At the DFT-PBEsol level, Hg2ZnSe2Te [Immm, No. 71] shows a density of states within about 0.2 eV of the Fermi level of 0.463 states/eV per atom.
According to DFT-PBEsol, a sheet of ReMoS4 (-0.8% uniaxial strain in its plane, at right angles to a shortest lattice vector) has a density of states within about 0.2 eV of the Fermi level of 0.503 states/eV per atom, an energy relative to the unstrained cell of 0.606 meV/atom and a uniaxial stress, positive in tension of -0.736 N/m.
At the DFT-PBE level, VNbO4 [Cmmm, No. 65] ((100) in-plane biaxial strain of -0.5%) shows a density of states within about 0.2 eV of the Fermi level of 0.545 states/eV per atom, a spin polarisation near the Fermi level of 83.58 %, a largest spin moment on one atom of 1.571 μB, an energy relative to the unstrained cell of 0.969 meV/atom and a mean in-plane stress, positive in tension of -2.402 GPa.
At the DFT-r2SCAN level, rock-salt carborundum [Fm-3m, No. 225] ((001) in-plane biaxial strain of +3%) shows a density of states within about 0.2 eV of the Fermi level of 0.139 states/eV per atom.
At the DFT-PBE level, CrCuSeTe [P3m1, No. 156] shows a density of states within about 0.2 eV of the Fermi level of 0.231 states/eV per atom, a mean Fermi velocity of 3.279 10⁵ m/s, a spin polarisation near the Fermi level of 67.14 % and a largest spin moment on one atom of 2.837 μB.
At the DFT (LDA) level, K2Au3 [Immm] shows a density of states within about 0.2 eV of the Fermi level of 0.203 states/eV per atom.
According to DFT-r2SCAN, Ta2Nb3N5 [C2/m, No. 12] has a density of states within about 0.2 eV of the Fermi level of 0.338 states/eV per atom.
At the PW91 level, CoCrGe2 [P2_1, No. 4] (uniaxial strain ∥ [001]: -3%) shows a density of states within about 0.2 eV of the Fermi level of 0.729 states/eV per atom, a spin polarisation near the Fermi level of -13.54 % and a largest spin moment on one atom of 0.831 μB.
At the DFT-r2SCAN level, Sn2CGe [R3m, No. 160] (+2% strain along the [1-100] axis, no transverse cell relaxation) shows a density of states within about 0.2 eV of the Fermi level of 0.156 states/eV per atom and a mean Fermi velocity of 4.330 10⁵ m/s.
According to DFT-PBEsol, Ca2BiTaO6 [P4/mmm, No. 123] (keeping the Sr2BiTaO6 lattice) has a density of states within about 0.2 eV of the Fermi level of 0.089 states/eV per atom.
According to DFT-PBEsol, Si3C [P-4m2, No. 115] has a density of states within about 0.2 eV of the Fermi level of 0.152 states/eV per atom and a mean Fermi velocity of 4.059 10⁵ m/s.
At the AM05 level, hcp Co [P63/mmc] shows a density of states within about 0.2 eV of the Fermi level of 0.854 states/eV per atom, a spin polarisation near the Fermi level of -62.13 % and a largest spin moment on one atom of 1.575 μB. Experimentally, Co (P63/mmc) has an ordered moment of 1.71 μB (powder, for Co).
According to DFT (LDA), LaZn [Pm-3m, No. 221] has a density of states within about 0.2 eV of the Fermi level of 0.983 states/eV per atom and a mean Fermi velocity of 4.495 10⁵ m/s.
According to DFT (LDA), TiVO4 [Cmmm, No. 65] ((100) in-plane biaxial strain of -2.4%) has a density of states within about 0.2 eV of the Fermi level of 0.490 states/eV per atom, a spin polarisation near the Fermi level of 70.41 % and a largest spin moment on one atom of 0.696 μB.
According to DFT-PBE, an ultrathin sheet of VAsBr (ε_biax = +1% in plane) has a density of states within about 0.2 eV of the Fermi level of 0.604 states/eV per atom, a spin polarisation near the Fermi level of -24.57 %, an energy relative to the unstrained cell of 2.296 meV/atom and a mean in-plane stress, positive in tension of 0.816 N/m.
According to optB88-vdW, Fe (elemental iron) [Fm-3m, No. 225] (remark: doubtful) has a density of states within about 0.2 eV of the Fermi level of 1.714 states/eV per atom, a mean Fermi velocity of 3.640 10⁵ m/s, a shear modulus (Hill average) of 173.9 GPa, a Young's modulus (Hill average) of 434.4 GPa, an elastic constant C11 of 431.6 GPa and an elastic constant C12 of 217.4 GPa. Experimentally, Fe (α bcc, Im-3m) has a shear modulus of 82 GPa. Experimentally, Fe (α, Im-3m) has a Young's modulus of 200 GPa.
At the SCAN level, BiRuFe2O6 [R3, No. 146] (external pressure of 5 GPa) (remark: not the ground state) shows a density of states within about 0.2 eV of the Fermi level of 0.321 states/eV per atom, a spin polarisation near the Fermi level of -99.93 % and a largest spin moment on one atom of 3.902 μB.
According to DFT-r2SCAN, α-zirconium monosilicide ((001) in-plane biaxial strain of +3%) has a density of states within about 0.2 eV of the Fermi level of 0.246 states/eV per atom, an energy relative to the unstrained cell of 28.84 meV/atom and a mean in-plane stress, positive in tension of 8.207 GPa.
According to DFT-r2SCAN, Co3Al5 [Pm, No. 6] has a density of states within about 0.2 eV of the Fermi level of 0.594 states/eV per atom.
At the DFT-r2SCAN level, V8CN [P4/mmm, No. 123] (external pressure of 6 GPa) shows a density of states within about 0.2 eV of the Fermi level of 1.173 states/eV per atom.
At the rVV10 level, V2NbCN2 [Pm, No. 6] shows a density of states within about 0.2 eV of the Fermi level of 0.254 states/eV per atom.
At the r²SCAN+rVV10 level, romarchite (stannous oxide) shows a density of states within about 0.2 eV of the Fermi level of 0.037 states/eV per atom, a shear modulus (Hill average) of 30.42 GPa, a Young's modulus (Hill average) of 74.73 GPa, an elastic constant C11 of 109.1 GPa, an elastic constant C12 of 94.43 GPa and an elastic constant C13 of 14.70 GPa.
According to DFT-r2SCAN, Ni4GeSi3 [Pm, No. 6] has a density of states within about 0.2 eV of the Fermi level of 0.254 states/eV per atom.
According to DFT (LDA), Sc2ZrAs2S2 [Pmmm, No. 47] ((010) in-plane biaxial strain of +1.5%) has a density of states within about 0.2 eV of the Fermi level of 0.399 states/eV per atom, an energy relative to the unstrained cell of 7.493 meV/atom and a mean in-plane stress, positive in tension of 3.753 GPa.
According to DFT-PBE, Zr2Ta3N5 [R-3m, No. 166] (external pressure of 20 GPa) has a density of states within about 0.2 eV of the Fermi level of 0.372 states/eV per atom.
At the optB86b-vdW level, V2Te3 [R-3, No. 148] (+2% biaxial strain parallel to (0001), zero out-of-plane strain) shows a density of states within about 0.2 eV of the Fermi level of 1.032 states/eV per atom, a spin polarisation near the Fermi level of 93.27 % and a largest spin moment on one atom of 2.074 μB.
At the WC level, Co2FeAl [Fm-3m] (remark: doubtful) shows a density of states within about 0.2 eV of the Fermi level of 0.266 states/eV per atom and a spin polarisation near the Fermi level of 65.50 %.
At the DFT-PBEsol level, layered perovskite Sr2MoO4 (+1.6% biaxial strain parallel to (100), zero out-of-plane strain) shows a density of states within about 0.2 eV of the Fermi level of 0.366 states/eV per atom and a mean in-plane stress, positive in tension of 5.294 GPa.
At the DFT-r2SCAN level, Si4C3Ge [P3m1, No. 156] shows a density of states within about 0.2 eV of the Fermi level of 0.197 states/eV per atom.
At the DFT-PBEsol level, fcc yttrium(III) hydride ((001) in-plane biaxial strain of +2.4%) shows a density of states within about 0.2 eV of the Fermi level of 0.076 states/eV per atom, an energy relative to the unstrained cell of 0.982 meV/atom and a mean in-plane stress, positive in tension of 1.482 GPa.
At the DFT-PBE level, TaGe2Sb [R3m, No. 160] ((0001) in-plane biaxial strain of +3%) shows a density of states within about 0.2 eV of the Fermi level of 0.567 states/eV per atom, a mean Fermi velocity of 3.321 10⁵ m/s, an energy relative to the unstrained cell of 11.98 meV/atom and a mean in-plane stress, positive in tension of 2.913 GPa.
At the DFT-PBEsol level, ZnSnAsSb [R3m, No. 160] (remark: doubtful) shows a density of states within about 0.2 eV of the Fermi level of 0.056 states/eV per atom.